DFT results

* NaScSe2O6 (space group Pnma, No. 62), sheared by +6.75% between the [010] and [100] axes: LDA theoretical minimum direct band gap 3.663 eV [experiment: unstrained NaScSe2O6 (Pnma): optical gap = 5.5 eV (298 K, UV-vis diffuse reflectance)]
* NaCuHBr2 (space group Pmmm), at 5 GPa: LDA density of states N(E) averaged over approximately E_F ± 0.2 eV 0.233 states/eV per atom
* Ag (space group R-3m), +3% uniaxial strain along [1-100]: LDA mean atomic volume 16.5 Å^3/atom [experiment: unstrained Ag (Fm-3m): volume = 16.87 Å³/atom (diffraction)]
* scandium selenide Sc2Se3, two-dimensional structure: GGA-PBEsol IP 5.78 eV
* Al5As3Sb2 (space group R3m): GGA-PBEsol mean atomic volume 25.8 Å^3/atom
* zirconium titanium molybdenum nitride ZrTi2MoN4 (space group R3m, No. 160), sheared by +3.38% between the [0001] and [1-100] axes: PET-MAD-S 1.6 (machine-learned potential) energy difference ΔE with respect to the unstrained lattice 6.292 meV atom⁻¹, shear stress σ_s 5.830 GPa
* SiGe (space group P-3m1, No. 164), biaxial ε_∥ = +3%, (0001) plane: GGA-PBE (remark: without LO-TO splitting) highest-frequency Γ mode without LO–TO splitting 429 cm⁻¹ [experiment: Si0.5Ge0.5 (diamond-type random alloy, Fd-3m): highest zone-centre phonon = 490 cm⁻¹ (film, 300 K, Raman scattering)]
* SnMoO5 (space group Amm2), at 10 GPa: MACE-MPA-0 (machine-learned potential) mean atomic volume 13.7 Å^3/atom
* niobium platinum selenide NbPtSe4 (space group P2/m, No. 10), using the VPtSe4 cell parameters: PBE+D3(BJ) mean nearest-neighbor separation 2.541 angstrom, average nearest-neighbor distance at the 6-coordinate Nb site 2.581 angstrom
* titanium silicide TiSi (space group Cmmm, No. 65), -2.4% axial strain in the [001] direction: GGA-PBE lowest zone-center optical phonon frequency (negative if imaginary) 134.1 cm⁻¹
* Ta2ZrCN2 (space group Cm, No. 8): GGA-PBE mean atomic volume 12.4 Å^3/atom
* AgGaOS (space group P3m1, No. 156): PW91 density of states N(E) averaged over approximately E_F ± 0.2 eV 0.390 states/eV per atom
* C, two-dimensional structure, uniaxially strained in-plane by +4.8%, normal to a shortest lattice vector: SCC-DFTB+LJ (tight binding) lowest zone-center optical phonon frequency (negative if imaginary) 798.3 cm⁻¹
* tin hafnium titanium oxide Sn2HfTiO6 (space group I4mm, No. 107): GGA-PBEsol ΔE_f -2.48 eV/atom
* CdZrNi2In intermetallic (space group Cmmm, No. 65), +1% axial strain in the [001] direction: GGA-PBEsol density of states N(E) averaged over approximately E_F ± 0.2 eV 0.616 states/eV per atom
* Na2Sr2CS (space group P-6, No. 174), +1.5% axial strain in the [0001] direction: GGA-PBEsol (remark: doubtful: the gap is so narrow that the bands may be crossed or inverted) theoretical minimum direct band gap 0.020 eV
* In4TeSeS2, two-dimensional structure, uniaxial strain of +2% in the sheet plane, transverse to the shortest primitive vector, no Poisson relaxation: HSE06@PBE theoretical minimum direct band gap 1.982 eV
* platinum nickel germanide PtNi3Ge4 (space group Pm, No. 6), biaxial ε_∥ = +0.5%, (100) plane: GGA-PBE density of states N(E) averaged over approximately E_F ± 0.2 eV 0.366 states/eV per atom, energy difference ΔE with respect to the unstrained lattice 0.447 meV atom⁻¹, direction-averaged in-plane stress σ_ip (positive for tension) 0.829 GPa
* magnesium cadmium sulfide MgCd2S3 (space group P3m1, No. 156): LDA mean atomic volume 23.6 Å^3/atom
* Zn2STe (space group R3m, No. 160), uniaxial strain ∥ [0001]: +2.25%, transverse dimensions constant: GGA-PBE lowest zone-center optical phonon frequency (negative if imaginary) 55.41 cm⁻¹
* Li2TaNbO6 (space group R3): HSE06@PBE theoretical electronic band gap 5.46 eV
* tungsten titanium tin sulfide WTi2SnS8 (space group C2/m, No. 12), +1% axial strain in the [001] direction: PET-MAD-S 1.6 (machine-learned potential) energy difference ΔE with respect to the unstrained lattice 0.467 meV atom⁻¹, uniaxial tensile stress (negative in compression) 0.155 GPa
* sodium silver oxide NaAgO (space group I4/mmm, No. 139): r²SCAN mean atomic volume 17.0 Å^3/atom [experiment: volume = 17.43 Å³/atom (diffraction)]
* MnSnNAs (space group P3m1, No. 156), using the MnSnNSb cell parameters: GGA-PBEsol density of states N(E) averaged over approximately E_F ± 0.2 eV 0.448 states/eV per atom, average v_F 2.673 10⁵ m/s, spin polarization near the Fermi level -3.09 %, highest spin magnetic moment among all atomic sites 2.808 μ_B
* high quartz (SiO2), biaxial ε_∥ = -2.4%, (0001) plane: HSE06@PBE theoretical minimum direct band gap 7.543 eV [experiment: unstrained SiO2 (P42/mnm): optical gap = 8.75 eV (single crystal, 290 K, optical absorption threshold)]
* magnesium manganese oxide MgMn7O12 (space group R-3, No. 148): PBE+U unit-cell edge length a 10.59 angstrom, c 6.417 angstrom
* hexagonal perovskite RbNiCl3, +1% axial strain in the [0001] direction: r²SCAN mean atomic volume 24.9 Å^3/atom [experiment: unstrained RbNiCl3 (P63/mmc): volume = 24.74 Å³/atom (diffraction)]
* Ti3PtSi4 (space group P21/m), +1.2% uniaxial strain along [100]: GGA-PBE density of states N(E) averaged over approximately E_F ± 0.4 eV 0.522 states/eV per atom, energy difference ΔE with respect to the unstrained lattice 0.506 meV atom⁻¹, uniaxial tensile stress (negative in compression) 0.890 GPa
* molybdenum sulfide MoS2, two-dimensional structure, using the TaS2 cell parameters: r²SCAN density of states N(E) averaged over approximately E_F ± 0.2 eV 0.417 states/eV per atom
* γ-TiAl (space group P4/mmm, No. 123), pressurized to 9 GPa: PET-OMAD-S (machine-learned potential) mean atomic volume 14.7 Å^3/atom
* NaLaZn2Cd2P4 (space group Pm, No. 6): HSE06@PBE theoretical minimum direct band gap 1.326 eV
* TiC (space group P63mc): PET-MAD-S 1.6 (machine-learned potential) mean atomic volume 12.1 Å^3/atom [experiment: TiC (Fm-3m): volume = 10.13 Å³/atom (diffraction)]